Calculated properties

Crystal & Symmetry & System & Method & Remark & Result & measured \\
\hline
SnGeSi & Imm2 & - & DFT (r2SCAN) & - & lattice parameter a 4.126 Å; cell parameter along the b axis 12.51 Å; cell length c 5.897 Å; ρ 4.789 g cm⁻³; mean nearest-neighbor separation 2.479 Å; shortest Sn nearest-neighbour distance 2.594 Å & - \\
K2Ni3SbO8 & R-3m & - & CHGNet 0.3.0 (machine-learned potential) & without LO-TO splitting & highest Γ-point phonon frequency 631 cm⁻¹ & - \\
LiMg6GaO8 & P4/mmm & - & mBJ & - & directionally averaged hole effective mass (harmonic mean) 1.808 m0 & - \\
HfCrAlC & P63mc & lattice fixed to that of TiCrAlC & DFT (PBE) & - & mean nearest-neighbor separation 2.172 Å; mean distance between the hafnium site and the 3 closest atoms 2.197 Å & - \\
rock-salt lanthanum nitride & Fm-3m & - & DFT (PBEsol) & - & lattice parameter a 5.249 Å; ρ 7.021 g cm⁻³; mean nearest-neighbor separation 2.625 Å & a = 5.301 Å (NaCl type), density = 6.85 g/cm³ (cubic, theoretical density) \\
Zr3Co8Al & R3m & [0001] axis strained uniaxially by -3.6% & CHGNet 0.3.0 (machine-learned potential) & - & volume per atom 13.3 Å³ per atom & - \\
ordered W0.75Mo0.25Te2 & P-6m2 & - & rev-vdW-DF2 & - & volume per atom 25.4 Å³ per atom & - \\
rock-salt zirconium mononitride & Fm-3m & - & DFT (PBEsol) & - & second-order elastic constant C44 121.8 GPa; Poisson's ratio (Voigt–Reuss–Hill average) 0.253; longitudinal sound speed in the polycrystalline material 8.079 km/s; transverse elastic wave velocity in the polycrystal 4.649 km/s; Debye characteristic temperature from elastic data 675.4 K & C44 = 138 GPa (rock salt), Poisson's ratio = 0.25, Debye temperature = 515 K (calorimetric, heat capacity) \\
ordered PbS0.25Se0.75 & P4/mmm & - & DFT (LDA) & - & volume per atom 26.7 Å³ per atom & - \\
Mg2SnSiN4 & C2 & - & HSE06@PBE & - & theoretical Eg (direct) 3.547 eV & - \\
sulvanite-type copper vanadium telluride & - & - & WC & without LO-TO splitting & highest Γ-point phonon frequency 289 cm⁻¹ & - \\
ordered AlP0.75As0.25 & I-42m & +1% biaxial strain parallel to (001) & DFT (PBEsol) & - & volume per atom 21.2 Å³ per atom & - \\
Sr2ZrRuO6 & P4/mmm & - & DFT (PBEsol) & doubtful & DOS within ~0.2 eV of EF 0.291 states/eV per atom & - \\
NaNbN2 & R-3m & +1% uniaxial strain along [1-100] & MACE-MPA-0 (machine-learned potential) & - & volume per atom 12.4 Å³ per atom & - \\
Heusler TiFe2Sn & Fm-3m & -1.6% biaxial strain parallel to (001) & DFT (r2SCAN) & - & lowest optical phonon frequency at Γ (imaginary shown as negative) 234.4 cm⁻¹ & - \\
ordered Hf1.5Zr0.5N & Amm2 & (001) biaxial strain, ε∥ = -3%, ε⊥ = 0 & DFT (PBE) & - & DOS within ~0.2 eV of EF 0.430 states/eV per atom; direction-averaged in-plane stress σip (positive for tension) -16.60 GPa & - \\